Calculated properties

ziesite (V$_2$Cu$_2$O$_7$) by r²SCAN -> calculated band gap 1.37 eV [observed: band gap = 1.91 eV (optical absorption edge)]
Pb$_{16}$Zn$_4$Ti$_3$GeNb$_8$O$_{48}$ [Cm, monoclinic] by G0W0 with spin-orbit coupling -> calculated band gap 3.30 eV
In2Te5 [Cc] by HSE06+D3 -> calculated band gap 1.42 eV
LaBaTe$_4$ [Pmma, orthorhombic] by r²SCAN -> calculated band gap 0.00 eV